HSE06 hybrid DFT run on orthorhombic HoFeO3, r2SCAN-D4 optimized structure (remark: on the structure from r²SCAN+D4, of the electrons alone, at long wavelengths) finished: refractive index n = 2.23, double refraction = 0.0548; vs measured: size of the birefringence = 0.042 (orthorhombic perovskite, at 633 nm)
AM05 run on NaCeP2Se6 (P2_1/c, no. 14) finished: net magnetic moment μ = 0.10 μ_B/atom
r2SCAN+rVV10 run on pyrite-type RuSe2 finished: atomic volume = 17.6 A^3/atom; vs measured: volume = 17.42 Å³/atom (diffraction)
r2SCAN+U with independent particles and HSE06's gap run on rutile MnF2 (P4_2/mnm, no. 136), geometry optimized at the r²SCAN+U level finished: electronic part of the relative permittivity (εel) = 2.24; vs measured: electronic permittivity = 2.25 (rutile, single crystal, along c, infrared reflectivity)